Formula	Space group	System	experiment	Method	Remark	Result
L12 YPd3	Pm-3m	-	-	r²SCAN	-	density of states within about 0.2 eV of the Fermi energy 0.424 states/eV per atom; mean carrier speed at the Fermi energy 5.036 10⁵ m/s; G$_{Hill}$ 58.82 GPa; Young's modulus (Voigt–Reuss–Hill average) 154.5 GPa; elastic tensor component C$_{11}$ 195.4 GPa; elastic tensor component C$_{12}$ 109.5 GPa
PdNb$_2$S$_6$	C2/m, no. 12	-	-	r²SCAN+rVV10	-	density of states within about 0.2 eV of the Fermi energy 0.141 states/eV per atom
CaRh$_3$Ge$_2$	P6/mmm, no. 191	-	-	HISS	doubtful: differences from other cells or methods may come from unequal k-meshes, smearings or other settings	density of states within about 0.2 eV of the Fermi energy 0.282 states/eV per atom
RbIrAsO$_6$	P312, no. 149	-	-	vdW-DF-C09	-	density of states within about 0.2 eV of the Fermi energy 0.631 states/eV per atom; spin polarisation near the Fermi level 31.87 %; largest atomic spin magnetic moment 0.560 Bohr magnetons
Ni2FeGaN	P4/mmm	-	-	LDA	-	density of states within about 0.2 eV of the Fermi energy 0.431 states/eV per atom; spin polarisation near the Fermi level 0.59 %; largest atomic spin magnetic moment 1.725 Bohr magnetons
MoNi$_3$Si$_5$	P3m1, no. 156	-	-	LDA	-	density of states within about 0.2 eV of the Fermi energy 0.381 states/eV per atom
FePt$_2$Ge	Fm$\bar{3}$m, no. 225	-	-	EV93	-	density of states within about 0.2 eV of the Fermi energy 0.740 states/eV per atom; mean carrier speed at the Fermi energy 4.512 10⁵ m/s; spin polarisation near the Fermi level -32.40 %; largest atomic spin magnetic moment 3.029 Bohr magnetons
MgCrCo$_2$B$_4$	Pmmm, no. 47	-	-	HISS	-	density of states within about 0.2 eV of the Fermi energy 0.238 states/eV per atom
BaCoZn$_3$	Pm$\bar{3}$m, no. 221	-	-	r²SCAN	-	density of states within about 0.2 eV of the Fermi energy 0.489 states/eV per atom
Al$_2$AgCu$_4$	R3m, no. 160	-	-	GGA-PBEsol	-	density of states within about 0.2 eV of the Fermi energy 0.273 states/eV per atom
Mg2AgAl	P63/mmc	-	-	TPSS	-	density of states within about 0.2 eV of the Fermi energy 0.297 states/eV per atom
W$_2$Pd$_3$Pt$_3$	C222, no. 21	-	-	HSE	-	density of states within about 0.2 eV of the Fermi energy 0.473 states/eV per atom; G$_{Hill}$ 117.6 GPa; Young's modulus (Voigt–Reuss–Hill average) 310.7 GPa; Poisson's ratio (Voigt–Reuss–Hill average) 0.321; v$_L$ (polycrystal) 5.000 km s⁻¹; polycrystalline shear wave velocity 2.569 km s⁻¹
PdSn$_4$	Ccce, no. 68	+2% equibiaxial strain in (001)	-	r²SCAN	doubtful	density of states within about 0.2 eV of the Fermi energy 0.341 states/eV per atom; strain energy 2.779 meV/atom
titanium monoboride	Pnma, no. 62	+3% strain applied along the [100] axis	-	GGA-PBEsol	-	density of states within about 0.2 eV of the Fermi energy 0.499 states/eV per atom; strain energy 11.03 meV/atom; uniaxial stress σ (positive in tension) 11.28 GPa
ordered Hf$_{0.5}$Ti$_{0.5}$F$_3$	Fm$\bar{3}$m, no. 225	-	-	WC	-	density of states within about 0.2 eV of the Fermi energy 0.733 states/eV per atom; spin polarisation near the Fermi level 100 %; largest atomic spin magnetic moment 1.273 Bohr magnetons
Ag$_3$PTe$_4$	P$\bar{4}$3m, no. 215	-	-	r²SCAN	-	density of states within about 0.2 eV of the Fermi energy 0.435 states/eV per atom
Sc$_2$Pd$_3$Ag	P4mm, no. 99	-	-	r²SCAN	-	density of states within about 0.2 eV of the Fermi energy 0.564 states/eV per atom
La3LuBiSb3	Amm2	-	-	r²SCAN	-	density of states within about 0.2 eV of the Fermi energy 0.090 states/eV per atom
MnFe5Ga4	P4/mmm	-	-	LDA	-	density of states within about 0.2 eV of the Fermi energy 1.218 states/eV per atom; spin polarisation near the Fermi level -16.94 %; largest atomic spin magnetic moment 1.896 Bohr magnetons
cubic titanium trialuminide	-	-0.75% equibiaxial strain in (001)	-	r²SCAN	-	density of states within about 0.2 eV of the Fermi energy 0.546 states/eV per atom; mean carrier speed at the Fermi energy 5.424 10⁵ m/s; strain energy 1.383 meV/atom; average in-plane stress (tensile positive) -1.886 GPa
hcp Al	P63/mmc	+1.6% uniaxial strain along [0001], other dimensions held	-	r²SCAN+D3(BJ)	-	density of states within about 0.2 eV of the Fermi energy 0.385 states/eV per atom; mean carrier speed at the Fermi energy 15.14 10⁵ m/s
La$_2$Cd$_2$Ge	Cmcm, no. 63	+0.75% strain applied along the [100] axis	-	r²SCAN	-	density of states within about 0.2 eV of the Fermi energy 0.803 states/eV per atom
scandium phosphide	P$\bar{6}$m2, no. 187	-	-	mTASK	-	density of states within about 0.2 eV of the Fermi energy 0.046 states/eV per atom
B2 MgLa	Pm-3m	-	-	optB88-vdW	-	density of states within about 0.2 eV of the Fermi energy 0.975 states/eV per atom; mean carrier speed at the Fermi energy 3.779 10⁵ m/s; G$_{Hill}$ 20.35 GPa
V$_8$Zn	I4/mmm, no. 139	+1% uniaxial deformation along [100], cell otherwise fixed	-	GGA-PBEsol	doubtful: the average over energy may be far from the value at the Fermi level itself, and can even change the other way	density of states within about 0.2 eV of the Fermi energy 1.229 states/eV per atom
Fe$_3$Co$_3$Pt$_2$	Fmmm, no. 69	(010) plane strained biaxially by -2.25%, remaining dimensions unchanged	-	HSE	doubtful: the cells may be in different spin or electronic states, so their differences needn't come from the stated change	density of states within about 0.2 eV of the Fermi energy 0.375 states/eV per atom; spin polarisation near the Fermi level -48.65 %; largest atomic spin magnetic moment 3.284 Bohr magnetons
SrP	Fm$\bar{3}$m, no. 225	-	-	MS-PBEl	-	density of states within about 0.2 eV of the Fermi energy 1.605 states/eV per atom; mean carrier speed at the Fermi energy 3.080 10⁵ m/s
Ni3Zn	I4/mmm	-	-	r²SCAN+SOC	doubtful: the average over energy may be far from the value at the Fermi level itself, and can even change the other way	density of states within about 0.2 eV of the Fermi energy 0.890 states/eV per atom
PtNi	Pmmn	-2% uniaxial strain along [001]	unstrained Ni0.5Pt0.5 (alloy, Fm-3m): ordered moment 0.28 μB (for Ni, magnetic diffuse neutron scattering)	GGA-PBEsol	-	density of states within about 0.2 eV of the Fermi energy 1.483 states/eV per atom; spin polarisation near the Fermi level -56.06 %; largest atomic spin magnetic moment 0.727 Bohr magnetons; MAE (positive for easy axis) 0.585 meV/atom; MAE density (easy axis if positive) 7.295 MJ/m³; m$_L$ (most magnetic element) 0.024 Bohr magnetons
TiPtSe$_2$Te$_2$	Cm, no. 8	cell parameters taken from ZrPtSe$_2$Te$_2$	-	rev-vdW-DF2	-	density of states within about 0.2 eV of the Fermi energy 0.240 states/eV per atom
SnIrSSe3	Pm	-	-	rVV10	-	density of states within about 0.2 eV of the Fermi energy 0.484 states/eV per atom; G$_{Hill}$ 27.12 GPa; Young's modulus (Voigt–Reuss–Hill average) 69.65 GPa; Poisson's ratio (Voigt–Reuss–Hill average) 0.284
Ni$_2$CuAl$_4$	R3m, no. 160	-	-	HSE	-	density of states within about 0.2 eV of the Fermi energy 0.319 states/eV per atom